First-principles data

Formula; Symmetry; System; Theory; Remark; Result; expt.
Zr₂GeAsTe₂; P4̄m2, no. 115; -; r2SCAN+D3(BJ); -; "unit-cell parameter a 3.896 Å; unit cell dimension c 8.597 Å; volumetric mass density 7.448 g/cm3; nearest-neighbor distance averaged over all atoms 2.862 Å"; -
CuPN2; I-42d; -0.8% uniaxial strain along [001]; PET-OMat-S (machine-learned potential); -; volume per atom 9.7 Å3/atom; -
C14H16N2O6; P-1; -; r2SCAN+D3(BJ); -; volume per atom 8.5 Å3/atom; volume = 9.51 Å³/atom (298 K, diffraction)
Al₂BAs₃; Imm2, no. 44; -; DFT (PBEsol); -; volume per atom 19.5 Å3/atom; -
BeCd₃S₂Se₂; R3m, no. 160; -; DFT (PBEsol); -; "c13 44.41 GPa; c33 117.4 GPa; c44 15.87 GPa; νH 0.359; polycrystalline longitudinal sound velocity 4.128 km/s; shear sound speed (polycrystalline) 1.934 km/s"; -
Li₂MgCoN₂; R3m, no. 160; -; r2SCAN meta-GGA; not the ground state; magnetic moment per atom 0.50 Bohr magnetons per atom; -
TaAg₃; P6̄m2, no. 187; -; PET-OMat-S (machine-learned potential); -; volume per atom 17.9 Å3/atom; -
Sc2InS; R-3m; -3% uniaxial strain along [1-100]; DFT-LDA; -; volume per atom 19.3 Å3/atom; -